{"compound": "Ag₅NiSn₂", "space_group": "Pm", "system": "-0.5% (100) biaxial strain", "method": "PBE", "V/N [Å^3/atom]": 18.6}
{"compound": "MnI₂", "system": "isolated sheet, uniaxially strained by -1% along a shortest lattice vector", "method": "PBE", "remark": "doubtful", "electron effective mass m* [m_0]": 0.91}
{"compound": "MnBi₂Te₄", "system": "isolated sheet", "method": "PBEsol", "remark": "without LO-TO splitting", "highest Γ-point phonon frequency [cm⁻¹]": 157}
{"compound": "BaSrNb2O6", "space_group": "Fm-3m", "method": "PBEsol", "density of states N(E) averaged over approximately EF ± 0.2 eV [states/eV per atom]": 0.244}
{"compound": "ScB2P3", "space_group": "Cmcm", "method": "LDA", "density of states N(E) averaged over approximately EF ± 0.4 eV [states/eV per atom]": 0.274}
{"compound": "BaAlBO₃F₂", "space_group": "P-62c", "system": "-0.5% (0001) biaxial strain", "experiment": "unstrained BaAlBO3F2 (P63/m): volume = 12.12 Å³/atom (diffraction)", "method": "PBEsol", "V/N [Å^3/atom]": 12.0}
{"compound": "Ge₅Sn₃", "space_group": "P3m1", "method": "PBE", "lattice parameter a [angstrom]": 4.306, "unit cell dimension c [angstrom]": 14.16, "volumetric mass density [g/cm3]": 5.253, "mean nearest-neighbor separation [angstrom]": 2.582, "smallest first-neighbour distance of germanium [angstrom]": 2.488, "distance from germanium to the furthest atom in its first coordination sphere [angstrom]": 2.697}
{"compound": "SnGeBi₄Te₈", "space_group": "C2/m", "system": "-1.5% (001) biaxial strain", "method": "PBE", "density of states N(E) averaged over approximately EF ± 0.4 eV [states/eV per atom]": 0.451}
{"compound": "Li₄PCl", "space_group": "R-3m", "system": "-4.5% biaxial (0001) strain at constant perpendicular cell length", "method": "PBEsol", "strain energy [meV/atom]": 21.71, "average of the two in-plane principal stresses (tension taken as positive) [GPa]": -4.506}
{"compound": "cuprite (Cu₂O)", "system": "+2.4% biaxial (001) strain at constant perpendicular cell length", "experiment": "unstrained Cu2O (cuprite, Pn-3m): highest zone-centre phonon = 605 cm⁻¹ (single crystal, infrared reflectance with Kramers-Kronig transformation)", "method": "CHGNet 0.3.0 (machine-learned potential)", "remark": "without LO-TO splitting", "highest Γ-point phonon frequency [cm⁻¹]": 445}
{"compound": "Cd4HgTe5", "space_group": "Imm2", "system": "+1% uniaxial strain along [100]", "method": "r2SCAN", "lattice parameter a [angstrom]": 4.690, "unit-cell parameter b [angstrom]": 23.20, "unit cell dimension c [angstrom]": 6.511, "volumetric mass density [g/cm3]": 6.038, "mean nearest-neighbor separation [angstrom]": 2.841, "smallest first-neighbour distance of cadmium [angstrom]": 2.839}
{"compound": "Bi₂Se₃", "system": "isolated sheet", "method": "PBE", "IP [eV]": 6.00}
{"compound": "Co₃Ni₂Si₁₀", "space_group": "Immm", "system": "[001]–[100] shear strain: +2.4%", "method": "PBE", "remark": "doubtful: the average over energy may be far from the value at the Fermi level itself, and can even change the other way", "density of states N(E) averaged over approximately EF ± 0.4 eV [states/eV per atom]": 0.224}
{"compound": "B2S2Te", "space_group": "I41md", "system": "at 1.5 GPa", "method": "mBJ", "electron effective mass m* [m_0]": 1.24}
{"compound": "HfZrO₄", "space_group": "P-4m2", "system": "pressure: 3 GPa", "method": "vdW-DF", "minimum optical phonon frequency ω_min at the Γ point (imaginary modes negative) [cm⁻¹]": 55.69}
{"compound": "Sc₂FeSe₄", "space_group": "Fd-3m", "method": "PBE", "ΔEf [eV atom⁻¹]": -1.20}
{"compound": "WSTe", "space_group": "P-6m2", "method": "rVV10", "V/N [Å^3/atom]": 22.4}
{"compound": "SnSSe", "system": "isolated sheet, uniaxially strained by +1.2% along a shortest lattice vector", "method": "optB88-vdW", "directionally averaged hole effective mass (harmonic mean) [m_0]": 0.399, "strain energy [meV/atom]": 1.088, "uniaxial membrane stress (negative in compression) [N/m]": 0.678}
{"compound": "SnGePb₄", "space_group": "P3m1", "method": "r2SCAN", "remark": "without LO-TO splitting", "highest Γ-point phonon frequency [cm⁻¹]": 167}
{"compound": "Hf₃Ta₂S₂Se₈", "space_group": "Cm", "system": "+2% (010) biaxial strain", "method": "PBE+D3(BJ)", "V/N [Å^3/atom]": 23.1}
{"compound": "Ge₃Si", "space_group": "P3m1", "system": "-1.5% (0001) biaxial strain", "method": "Tersoff (force field)", "V/N [Å^3/atom]": 21.4}
{"compound": "InGaAl₂N₄", "space_group": "I-4", "method": "PBEsol", "minimum optical phonon frequency ω_min at the Γ point (imaginary modes negative) [cm⁻¹]": 174.9, "average electronic part of the relative permittivity": 5.685}
{"compound": "PbCdSe₂", "space_group": "P3m1", "method": "HSE06@PBE", "calculated smallest valence-to-conduction band gap at the same k-point [eV]": 2.201}
{"compound": "Na2NiO2", "space_group": "Immm", "experiment": "Na2NiO2 (Cmc21): volume = 11.84 Å³/atom (diffraction)", "method": "PBEsol", "V/N [Å^3/atom]": 12.2}
{"compound": "β-InSe", "experiment": "InSe (R3m): bulk modulus = 34.6 GPa (the Reuss average, a lower bound, from the elastic constants)", "method": "PET-OMat-S+D3(BJ) (machine-learned potential)", "bulk modulus [GPa]": 28}
{"compound": "B₂NAs", "space_group": "P-6m2", "system": "using the B₂NP cell parameters", "method": "rev-vdW-DF2", "mean nearest-neighbor separation [angstrom]": 1.686, "average of the 3 shortest interatomic distances from the As site [angstrom]": 1.686}
{"compound": "HgZnSSe", "space_group": "R3m", "method": "Stillinger-Weber (force field)", "second-order elastic constant C44 [GPa]": 23.16}
{"compound": "HfZr₂VN₄", "space_group": "C2/m", "method": "PBEsol", "density of states N(E) averaged over approximately EF ± 0.2 eV [states/eV per atom]": 0.365, "spin polarization around the Fermi energy [%]": -4.62, "largest atomic spin magnetic moment [Bohr magnetons]": 1.019}
{"compound": "Ag₂TaNbO₆", "space_group": "R3", "method": "MACE-MPA-0 (machine-learned potential)", "second-order elastic constant C44 [GPa]": 29.66, "ν_VRH": 0.357, "polycrystalline longitudinal elastic wave velocity vl [km/s]": 4.787, "aggregate shear-wave velocity VS [km/s]": 2.260, "θD from elastic constants [K]": 324.6}
{"compound": "Pt3Al4", "space_group": "C2/m", "method": "PBEsol", "V/N [Å^3/atom]": 16.9}
{"compound": "WMo₃", "space_group": "P4/mmm", "system": "+1.5% (001) biaxial strain", "method": "revTPSS", "density of states N(E) averaged over approximately EF ± 0.2 eV [states/eV per atom]": 0.547, "mean magnitude of the group velocity on the Fermi surface [10⁵ m/s]": 4.860}
{"compound": "Ba₃ZrTi₂O₉", "space_group": "Pmm2", "system": "pressure: 6 GPa", "method": "PBEsol", "V/N [Å^3/atom]": 13.0}